DFT (PBEsol) gives rhombohedral AuAsO2 in R-3m (remark: doubtful) an E_f of -0.45 eV atom⁻¹.

DFT (r2SCAN) predicts that monoclinic ZnMgCl4 in P2/m has a calculated band gap of 4.93 eV.

LAK gives tetragonal Hg2GeSe4 in I-4 ((100)-plane biaxial strain: +1.5%, cell clamped out of plane) a calculated direct gap E_g,dir of 0.972 eV. As measured, unstrained Hg2GeSe4 (low-temperature tetragonal, I-4) has a band gap of 1.17 eV.

DFT (PBEsol) gives Sn9Si7 in Cmm2 (-0.8% biaxial strain in the (001) plane) an a-axis length of 8.471 Å, a unit-cell edge length b of 8.474 Å, a c-axis length of 12.22 Å, a crystallographic density D_x of 4.790 g/cm³, an average distance from each atom to its closest neighbor of 2.553 Å and a min. Sn–1NN distance of 2.573 Å.

DFT (PBE) gives trigonal Ga3PAs2 in P3m1 a lowest optical-branch frequency at the BZ center (negative for an imaginary mode) of 56.61 cm^-1.

DFT (PBE) predicts that tetragonal NbVO4 in P-4m2 (cell parameters taken from AlNbO4) has a DOS within ~0.2 eV of E_F of 0.196 states/eV per atom, a spin polarization P close to the Fermi level of 81.27 % and a maximum local spin moment of 1.917 Bohr magnetons.

PBE+D3(BJ) gives HgO in P3221 (-0.75% biaxial strain in the (0001) plane) an atomic volume of 16.8 Å³/atom. In experiments on unstrained HgO (Imm2), the volume is 16.13 Å³/atom (diffraction).

DFT (PBE) gives cubic PbSnBa2O6 in Fm-3m (under biaxial strain of -1% in the (001) plane) an atomic volume of 15.3 Å³/atom.

DFT (PBEsol) predicts that a free-standing 2D crystal of GeS has an a-axis length of 3.735 Å, an average distance from each atom to its closest neighbor of 2.375 Å, a vertical distance between the top and bottom atoms of 2.421 Å, a min. S–1NN distance of 2.375 Å and a maximum distance from S to its first-shell neighbors of 2.504 Å.

PW91 gives tetragonal InAgSr2O4 in P4/mmm an atomic volume of 18.1 Å³/atom.

DFT (r2SCAN) gives monoclinic Cu7InO4 in C2/m an E_f of -0.49 eV atom⁻¹.

RPBE gives monoclinic WTa3C4 in P2/m (remark: doubtful: it includes the strain energy of another functional's geometry) a total energy with respect to the C2/m configuration with 46% unlike-atom pairs of 3.881 meV atom⁻¹.

DFT (PBEsol) predicts that tetragonal Zr2SnCGe2 in I-4m2 (under biaxial strain of -4.5% in the (001) plane) has a calculated band gap of 0.00 eV.

DFT (PBE) predicts that hexagonal V2Ti3Si3 in P63/mcm has an a-axis length of 7.339 Å and a c-axis length of 4.945 Å.

DFT (PBE) predicts that monoclinic NiCoPt2 in P2/m (remark: doubtful: it includes the strain energy of another functional's geometry) has an E_f of -0.01 eV atom⁻¹.

DFT (PBEsol) gives CdS in P63/mmc an E_f of -0.52 eV atom⁻¹. In the lab, CdS (greenockite, P63mc) shows a formation enthalpy of -161.9 kJ/mol (298.15 K).

DFT (LDA) predicts that orthorhombic Al5GaAs6 in Pmm2 (+2% [010] uniaxial strain) has a reciprocal of the direction-averaged inverse hole effective mass of 0.193 m_e.

MACE-MPA-0 (machine-learned potential) gives AgLi7O4 in R-3m (remark: without LO-TO splitting) a highest phonon wavenumber at q = 0 (without LO–TO splitting) of 796 cm^-1.

rigid-ion Morse (force field) predicts that tetragonal SrZrO3 in I4/mcm (+1.6% uniaxial strain along [001]) has an E(ε) − E(0) of 3.977 meV atom⁻¹ and a uniaxial normal stress (compression negative) of 5.463 GPa.

SevenNet-l3i5 (machine-learned potential) gives tetragonal CuOsZr2 in P4/mmm (-0.8% [110] uniaxial strain) (remark: doubtful: it relaxed to a cell whose proportions differ from the given one's by over 8%) an atomic volume of 17.7 Å³/atom.

MACE-MPA-0 (machine-learned potential) gives trigonal InAg5PO6 in P312 (remark: without LO-TO splitting) a highest phonon wavenumber at q = 0 (without LO–TO splitting) of 635 cm^-1.

PBEsol+D3(BJ) gives tetragonal CdP2 in I4122 an atomic volume of 20.8 Å³/atom. Experiment gives CdP2 (Pna21) a volume of 23.07 Å³/atom (diffraction).

HSE06@PBE gives rhombohedral GaBAsP in R3m (+0.75% [1-100] uniaxial strain) a calculated band gap of 1.35 eV.

DFT (PBE) gives monoclinic Mo2WZrSe2Te6 in Pm (under an applied pressure of 4 GPa) a DOS within ~0.4 eV of E_F of 0.431 states/eV per atom.

HSE03 gives monoclinic AlSc3N4 in Pm (cell parameters taken from In3AlN4) a calculated band gap of 3.90 eV.

SCAN predicts that trigonal AlCoAg2 in P3m1 (under an applied pressure of 2.5 GPa) has a DOS within ~0.2 eV of E_F of 0.456 states/eV per atom, a mean Fermi speed of 5.104 10⁵ m/s, a spin polarization P close to the Fermi level of -26.60 % and a maximum local spin moment of 1.528 Bohr magnetons.

PET-MAD-S 1.6 (machine-learned potential) predicts that trigonal In4SbAlN6 in P3m1 has an atomic volume of 15.1 Å³/atom.

DFT (PBEsol) gives ScGaO3 in R3c (on the lattice of ScAlO3) a c33 of 293.2 GPa, a c44 of 87.62 GPa, a VRH Poisson's ratio of 0.352, an aggregate compressional wave velocity V_P of 8.182 km/s, a v_t (polycrystal) of 3.913 km/s and a θ_D from elastic constants of 613.6 K.

GFN1-xTB (tight binding) gives trigonal Ge2Si5C5 in P3m1 (under an applied pressure of 2 GPa) (remark: doubtful: it relaxed to a cell whose proportions differ from the given one's by over 8%) a calculated band gap of 0.00 eV.

DFT (PBE) predicts that BNbO4 in Cmmm has a CBM effective mass of 0.76 m_e.

DFT (PBE) predicts that cubic AlTi3B in Pm-3m has a DOS within ~0.2 eV of E_F of 0.615 states/eV per atom.

BLYP gives orthorhombic Mo5Ta3 in Pmmm (under biaxial strain of +3% in the (010) plane) a DOS within ~0.2 eV of E_F of 0.604 states/eV per atom.